Within DFT-PBEsol, CdSc4Ir2 (space group R-3m) is found to have a formation enthalpy of -0.67 eV atom⁻¹.

MoCr3Al2C2 (space group P3m1) was studied in DFT-r2SCAN, where its cell volume per atom equals 11.5 Å³ per atom.

Mg<sub>5</sub>Zr<sub>4</sub> (space group I4/mmm, no. 139) ((110) plane strained biaxially by +2%) was studied in DFT-HSE06, where its cell volume per atom equals 23.2 Å³ per atom.

Within rSCAN, MgZnS2 (space group P3m1) is found to have a formation enthalpy of -1.32 eV atom⁻¹.

Within DFT-HSE06, CaCoC (space group P4/nmm) is found to have a calculated electronic band gap of 0.00 eV.

Within DFT-HSE06, AgAu<sub>2</sub>CsSe<sub>2</sub> (space group C2/m, no. 12) (ordered, space group C2/m, 33% unlike pairs) is found to have a total energy with respect to the C2/m configuration with 67% unlike-atom pairs of 9.379 meV/atom.

As measured, MnMoO6Sr2 (P21/c) has an ordered moment of 4.17 μB (for Mn, 1.8 K, neutron powder diffraction). Within DFT-PBEsol, MnMoO<sub>6</sub>Sr<sub>2</sub> (space group I4/m, no. 87) (remark: doubtful) is found to have a DOS within ~0.2 eV of E<sub>F</sub> of 0.318 states/eV per atom, a degree of spin polarisation around E<sub>F</sub> of -33.93 % and a largest local spin magnetic moment μ<sub>spin</sub> of 2.368 μB.

As<sub>2</sub>Mg<sub>2</sub>O<sub>7</sub> (space group P-1, no. 2) was studied in r2SCAN-L, where its average electron effective mass equals 0.45 m₀.

AgMo<sub>3</sub> (space group Pm-3n, no. 223) was studied in DFT-PBEsol, where its DOS within ~0.2 eV of E<sub>F</sub> equals 0.778 states/eV per atom.

Within rVV10, C<sub>23</sub>H<sub>12</sub>F<sub>3</sub>NO<sub>6</sub>Te<sub>4</sub> (space group P-1, no. 2) (remark: without LO-TO splitting) is found to have a highest-frequency Γ mode without LO–TO splitting of 3181 1/cm.

CoIrSc<sub>6</sub> (space group I4/mmm, no. 139) was studied in PBEsol+DMFT, where its calculated electronic band gap equals 0.00 eV.

Within DFT-PBEsol, Ru<sub>3</sub>Zn (space group Imm2, no. 44) is found to have a formation enthalpy of 0.14 eV atom⁻¹.

Within SevenNet-l3i5 (machine-learned potential), Ca<sub>2</sub>LuO<sub>6</sub>Ru (space group P4/mmm, no. 123) is found to have a cell volume per atom of 13.5 Å³ per atom.

Within DFT-PBEsol, HfHgNi<sub>4</sub> (space group F-43m, no. 216) is found to have a K<sub>0</sub> of 197 GPa.

Measurements on unstrained CdTe (F-43m) find a band gap of 1.45 eV (bulk). Within DD-RSH-CAM, CdTe (space group P4<sub>2</sub>/mnm, no. 136) (strained +2.25% in shear between [001] and [110]) is found to have a calculated minimum vertical band gap of 1.678 eV.

Within DFT-HSE06, In2MnSn2S6 (space group C2/m) is found to have a largest local spin magnetic moment μ<sub>spin</sub> of 4.450 μB.

Within DFT-PBEsol, CaInSn<sub>4</sub> (space group Immm, no. 71) is found to have a formation enthalpy of -0.28 eV atom⁻¹.

HgMn<sub>5</sub> (space group Cmmm, no. 65) was studied in MACE-MPA-0 (machine-learned potential), where its cell volume per atom equals 13.4 Å³ per atom.

Within MACE-MPA-0 (machine-learned potential), AlB<sub>4</sub>CrMn<sub>2</sub> (space group Pmmm, no. 47) is found to have a formation enthalpy of -0.47 eV atom⁻¹.

Within DFT (LDA), Zr4GeC2Se (space group P-6m2) is found to have a DOS within ~0.2 eV of E<sub>F</sub> of 0.366 states/eV per atom.

Within DFT-PBEsol, MnPt<sub>2</sub>Zr (space group I-4m2, no. 119) (two-up, one-down spin sequence) is found to have a net magnetic moment μ of 0.29 μB per atom.

Within DFT (LDA), C<sub>10</sub>H<sub>8</sub>BrNO<sub>2</sub>S (space group P-1, no. 2) (remark: doubtful) is found to have a harmonic mean of the directional hole effective masses of 2.922 m₀.

Ba<sub>2</sub>O<sub>6</sub>TaZr (space group Fm-3m, no. 225) was studied in SevenNet-l3i5 (machine-learned potential), where its polycrystalline longitudinal sound velocity equals 5.908 km s⁻¹, its transverse wave speed c<sub>T</sub> in a polycrystalline solid equals 3.167 km s⁻¹ and its θ<sub>D</sub> from elastic constants equals 429.3 K.

Ca<sub>3</sub>Ga<sub>2</sub>O<sub>6</sub> (space group R-3c, no. 167) was studied in r2SCAN+rVV10, where its calculated minimum vertical band gap equals 2.831 eV.

Br<sub>2</sub>Cs<sub>2</sub>F<sub>4</sub>Hf (space group C2/m, no. 12) (under biaxial strain of +3% in the (001) plane, other dimensions fixed) was studied in DFT-HSE06, where its calculated minimum vertical band gap equals 6.208 eV.

Within PET-OMat-S (machine-learned potential), TiFeCo4 (space group F-43m) is found to have a lowest zone-centre optic mode frequency (negative when imaginary) of 76.01 1/cm.

FeNbO<sub>6</sub>Ta (space group Cm, no. 8) (parallel spin configuration) was studied in DFT-PBEsol, where its cell volume per atom equals 12.1 Å³ per atom.

AlMo<sub>4</sub>Ti (space group C2/m, no. 12) (-0.75% uniaxial strain parallel to [001]) was studied in DFT-r2SCAN, where its DOS within ~0.2 eV of E<sub>F</sub> equals 0.760 states/eV per atom, its strain energy equals 0.785 meV/atom and its tension-positive uniaxial stress equals -1.992 GPa.

Within PET-OMat-S (machine-learned potential), Al<sub>2</sub>Ga<sub>2</sub>InSb<sub>5</sub> (space group P1, no. 1) is found to have a polycrystalline longitudinal sound velocity of 3.972 km s⁻¹, a transverse wave speed c<sub>T</sub> in a polycrystalline solid of 2.268 km s⁻¹ and a θ<sub>D</sub> from elastic constants of 238.0 K.

Within DFT-r2SCAN, PtCo<sub>2</sub>CuRuAl<sub>5</sub> (space group Cm) (-1.5% uniaxial strain parallel to [010]) is found to have a DOS within ~0.2 eV of E<sub>F</sub> of 0.542 states/eV per atom, a strain energy of 2.164 meV/atom and a tension-positive uniaxial stress of -3.225 GPa.

CaLaCu2Pb2 (space group P-3m1) was studied in MACE-MPA-0 (machine-learned potential), where its formation enthalpy equals -0.35 eV atom⁻¹.

Within DFT (LDA), InMg<sub>4</sub>Pt<sub>3</sub> (space group P4/mmm, no. 123) is found to have a DOS within ~0.2 eV of E<sub>F</sub> of 0.300 states/eV per atom.